Computed values

Task: estimate the r2SCAN meta-GGA result for the (11-20) face of CaHgBr<sub>2</sub> (R-3m) (film 10.4 angstroms in thickness).
Answer: conduction band minimum below the vacuum level 2.4 eV

Q: What does HSE06 hybrid DFT give for Y2O3 (C2/m)?
A: The single-crystal elastic constant C33 is 184.6 GPa, the single-crystal elastic constant C44 is 86.64 GPa, the Poisson's ratio (Voigt–Reuss–Hill average) is 0.352, the longitudinal acoustic velocity (polycrystalline average) is 6.247 km s⁻¹, the transverse elastic wave velocity in the polycrystal is 2.984 km s⁻¹ and the Debye temperature derived from elastic moduli is 420.2 K.
In experiments on Y2O3 (Ia-3), the Poisson's ratio is 0.3 and the transverse speed of sound is 3.712 km/s (polycrystal, 99.7% dense, ultrasonic). In experiments on Y2O3 (cubic, Ia-3), the longitudinal speed of sound is 6.66 km/s (polycrystal, 298 K, resonance) and the Debye temperature is 487.1 K (polycrystal, 298 K, from elastic constants, resonance).

Q: What does DFT-LDA give for a (100) film of CaPtAl (about 7 Å thick, with Si for the outermost Al)?
A: The E<sub>vac</sub> − E<sub>F</sub> is 4.3 eV.

Q: What does DFT (PBEsol) give for Co<sub>3</sub>Pt<sub>4</sub>Cu (P4/mmm)?
A: The transverse elastic wave velocity in the polycrystal is 2.616 km s⁻¹ and the Debye temperature derived from elastic moduli is 369.7 K.

Q: What does HSE06 hybrid DFT give for an Al<sub>Si</sub> center in Cu<sub>2</sub>FeSiSe<sub>4</sub> (Fmm2) (1/4 substitution) (remark: doubtful)?
A: The total magnetization of the cell is 0.000 μB and the max. atomic spin moment m<sub>s</sub> is 3.449 μB.

Task: estimate the r2SCAN meta-GGA result for W<sub>4</sub>Mn<sub>3</sub>Cr<sub>5</sub>Ge<sub>2</sub>Si<sub>2</sub> (Fmm2).
Answer: ΔH<sub>f</sub> 0.1 eV atom⁻¹

Task: estimate the rSCAN result for cubic V<sub>3</sub>Si.
Answer: average DOS within approximately ±0.4 eV of the Fermi level 1.200 states/eV per atom

Task: estimate the TM result for Zr<sub>2</sub>TaSe<sub>5</sub>Te (P1).
Answer: average DOS within approximately ±0.4 eV of the Fermi level 0.369 states/eV per atom